Simulation summary

orthorhombic CuFe2S3 | MS2 | bulk modulus B 68 GPa [measured: bulk modulus 55 GPa (orthorhombic cubanite, single crystal, 300 K, single-crystal XRD compression)]
BaMnF4 in Cmc2_1, no. 36 | rev-vdW-DF2 | bulk modulus B 55 GPa
YAlO3 in Pnma, no. 62 | r²SCAN | bulk modulus B 210 GPa [measured: bulk modulus 192 GPa (isothermal equation of state from diffraction to 8.8 GPa)]
tetragonal CeVO4 in I4_1/amd, no. 141 | r²SCAN+rVV10 | bulk modulus B 112 GPa [measured: bulk modulus 112 GPa (powder, high-pressure XRD)]